{"formula": "PbAl2HfO6", "sg": "P4/mmm, tetragonal", "xc": "r2SCAN", "unit-cell parameter a [Å]": 3.685, "unit-cell parameter c [Å]": 7.432, "mass density [g/cm^3]": 8.815, "average distance from each atom to its closest neighbor [Å]": 1.979}
{"formula": "InGa3S4", "sg": "P3m1, trigonal", "case": "in the InGa3Se4 lattice", "xc": "PBE+D3(BJ)", "average distance from each atom to its closest neighbor [Å]": 2.449, "mean bond length between the S site and its 3 nearest neighbours [Å]": 2.449}
{"formula": "TaSi2CGe2", "sg": "P3m1, trigonal", "xc": "r2SCAN", "electronic density of states near the Fermi level (within about 0.2 eV) [states/eV per atom]": 0.314}
{"formula": "tetragonal silver thiogallate", "case": "(001) in-plane biaxial strain of -1%", "experiment": "unstrained AgGaS2 (I-42d): band gap = 2.7 eV", "xc": "LDA", "calculated E_g [eV]": 0.84}
{"formula": "perovskite KNiF3", "sg": "Pm-3m", "xc": "PBEsol", "total magnetic moment per atom [μB per atom]": 0.00}
{"formula": "CoCdZn4O6", "sg": "R3", "xc": "LDA", "total magnetic moment per atom [μB per atom]": 0.26}
{"formula": "WMoTe4", "sg": "P-6m2, hexagonal", "xc": "PBE0", "calculated minimum direct band gap [eV]": 2.005}
{"formula": "Ca2RuO4", "sg": "Cmce", "xc": "optB88-vdW", "total magnetic moment per atom [μB per atom]": 0.20}
{"formula": "rock-salt silver(I) chloride", "case": "+0.75% axial strain in the [110] direction", "experiment": "unstrained AgCl (Fm-3m): volume = 21.33 Å³/atom (diffraction)", "xc": "MACE-MPA-0+D3(BJ) (machine-learned potential)", "atomic volume [Å³/atom]": 21.1}
{"formula": "HfMn3Fe3SiGe5", "sg": "P2, monoclinic", "case": "(100) in-plane biaxial strain of -1.6%", "xc": "r2SCAN", "total magnetic moment per atom [μB per atom]": 0.95}
{"formula": "ZrTe2 (zirconium ditelluride)", "case": "atomically thin sheet, biaxial in-plane strain ε = +1.5%", "xc": "PBE", "wavenumber of the lowest-lying optical phonon at the Brillouin zone centre (negative if imaginary) [cm⁻¹]": 96.10}
{"formula": "Ta2O5 (tantala)", "sg": "Pmm2, orthorhombic", "experiment": "Ta2O5 (Amm2): band gap = 4.0 eV (powder, diffuse reflectance)", "xc": "optB88-vdW", "calculated minimum direct band gap [eV]": 2.729}
{"formula": "PbTiO3", "sg": "Amm2", "case": "-1% biaxial strain in the (100) plane", "xc": "PBEsol", "calculated E_g [eV]": 2.09}
{"formula": "Pd5IrGeSi2", "sg": "Amm2, orthorhombic", "case": "(010) in-plane biaxial strain of +3%", "xc": "r2SCAN", "electronic density of states near the Fermi level (within about 0.2 eV) [states/eV per atom]": 0.323, "elastic strain energy [meV/atom]": 11.99, "⟨σ_∥⟩ (tension positive) [GPa]": 4.650}
{"formula": "Zr3TiO8", "sg": "P-4m2, tetragonal", "case": "at 10 gigapascals", "xc": "rigid-ion Morse (force field)", "remark": "doubtful", "atomic volume [Å³/atom]": 10.4}
{"formula": "Ga2S2Te", "sg": "I41md, tetragonal", "xc": "PBE0@PBE", "calculated E_g [eV]": 3.62}